Computed values

When orthorhombic ruthenium ditelluride is calculated with PBEsol (remark: without LO-TO splitting), the highest phonon wavenumber at q = 0 (without LO–TO splitting) is 243 1/cm. Measurements on RuTe2 (Pa-3) find a highest zone-centre phonon of 247 cm⁻¹ (single crystal, 80 K, far-infrared reflectance peak).
We ran PBE on LuSi2NbO8 in I-4m2, #119 (remark: without LO-TO splitting) and found that its highest phonon wavenumber at q = 0 (without LO–TO splitting) is 1026 1/cm.
We ran rigid-ion Morse (force field) on the strontium scandium tin oxide SrSc2SnO6 in R32, #155 (remark: without LO-TO splitting) and found that its highest phonon wavenumber at q = 0 (without LO–TO splitting) is 833 1/cm.
We ran MEAM (force field) on rock-salt titanium(III) nitride (+1.5% uniaxial strain along [001]) (remark: without LO-TO splitting) and found that its highest phonon wavenumber at q = 0 (without LO–TO splitting) is 488 1/cm.